Computed values

Calculations on tetragonal ScAg2O4 (scandium silver oxide) (No. 88) (biaxially strained by +1% in the (001) plane) with r2SCAN meta-GGA yield a strain energy of 1.725 meV atom⁻¹ and an avg. in-plane stress (+ = tension) of 2.667 GPa.

Calculations on Ru2SiGe (P21) with HISS yield a calculated bandgap of 0.86 eV. In experiments on RuSi0.5Ge0.5 (alloy, P213), the band gap is 0.2 eV (electrical transport).

With r2SCAN meta-GGA, we obtain for orthorhombic Mn-Co-Pt-Cu compound Mn3Co2PtCu2 (No. 42) (remark: doubtful: it relaxed to a cell whose proportions differ from the given one's by over 8%) a cell volume per atom of 13.1 Å³ per atom.

With MACE-MPA-0 (machine-learned potential), we obtain for SrGa2 (P6/mmm) (+4.5% uniaxial strain along [1-100], other dimensions held) (remark: without LO-TO splitting) a highest optical phonon frequency at Γ of 172 1/cm.

With rMS-RPBEl, we obtain for rhombohedral Sc-Li-Cu-Zn compound Sc4LiCu2Zn (No. 166) a calculated bandgap of 0.00 eV.

Calculations on high-temperature barium metasilicate (P = 1.5 GPa) with r2SCAN meta-GGA yield a me* of 0.43 m_0.

With GGA-PBEsol, we obtain for Ca5PdCd4 (P4/mmm) (remark: without LO-TO splitting) a highest optical phonon frequency at Γ of 211 1/cm.

Calculations on rhombohedral Pd-Pt-Ni compound Pd2PtNi3 (No. 166) with MS-PBEl yield a net magnetic moment μ of 0.59 Bohr magnetons per atom.

Calculations on hexagonal ZrSe (zirconium selenide) (No. 194) with HSE06 hybrid DFT yield a calculated bandgap of 0.00 eV.

With GGA-PBEsol, we obtain for orthorhombic Ba3Ti2O7 (barium titanium oxide) (No. 44) (remark: doubtful) a me* of 0.86 m_0.

Calculations on Cs3Au2Cl3IBr (I-4m2) with r2SCAN meta-GGA yield a cell volume per atom of 38.5 Å³ per atom.

With GGA-PBEsol, we obtain for cubic ordered HfZrMo0.75W0.25Ir (No. 215) (biaxially strained by +1.5% in the (001) plane) a cell volume per atom of 17.6 Å³ per atom.

Calculations on trigonal InSbSSe2 (No. 156) with PET-OMAD-S+D3(BJ) (machine-learned potential) yield a VRH shear modulus G of 23.24 GPa, a modulus of elasticity (Hill average) of 60.94 GPa, a C11 of 94.98 GPa, a C12 of 35.71 GPa, a C13 of 32.98 GPa and a C33 of 90.51 GPa.

Calculations on XeF2 (I4/mmm) (+1.5% uniaxial strain along [001], other dimensions held) with HSE06+D3 yield a calculated direct band gap of 4.839 eV and a mh* (harmonic average over directions) of 1.852 m_0.

Calculations on tetragonal Tl-Sn-Bi compound TlSnBi (No. 107) with GGA-PBEsol yield a density of states within about 0.2 eV of the Fermi energy of 0.583 states/eV per atom and a ⟨vF⟩ of 9.177 10⁵ m/s.

Calculations on orthorhombic Li2HgSnS2Se2 (No. 42) with r2SCAN meta-GGA (remark: doubtful) yield a mh* (harmonic average over directions) of 0.509 m_0.

With PET-OMat-S (machine-learned potential), we obtain for tetragonal Mn-Fe-Pd-Ni compound MnFePdNi5 (No. 123) a ΔHf of -0.09 eV/atom.

Calculations on hexagonal Cd-Li compound CdLi5 (No. 189) with PET-MAD-S 1.6 (machine-learned potential) yield a VRH shear modulus G of 10.86 GPa, a modulus of elasticity (Hill average) of 27.47 GPa, a C11 of 36.39 GPa, a C12 of 15.17 GPa, a C13 of 6.72 GPa and a C33 of 45.38 GPa.

With r2SCAN meta-GGA, we obtain for monoclinic C4H8N2S4 (No. 12) a mh* (harmonic average over directions) of 1.005 m_0.

With GGA-PBEsol, we obtain for In3Al2GaN5As (Cm) (-1.5% uniaxial strain along [010], other dimensions held) a density of states within about 0.4 eV of the Fermi energy of 0.099 states/eV per atom, a strain energy of 2.285 meV atom⁻¹ and a uniaxial stress (tension positive) of -3.120 GPa.

With GGA-PBEsol, we obtain for MgMn5Te6 (P3m1) a net magnetic moment μ of 2.07 Bohr magnetons per atom.

Calculations on NbRuMo4 (Cmmm) with HISS (remark: without LO-TO splitting) yield a highest optical phonon frequency at Γ of 279 1/cm.

With TM, we obtain for hexagonal Zr3PtPdNiAl3 (No. 189) a calculated bandgap of 0.00 eV.

With r2SCAN meta-GGA, we obtain for hexagonal Ti4CdC2As (No. 187) a cell volume per atom of 14.2 Å³ per atom.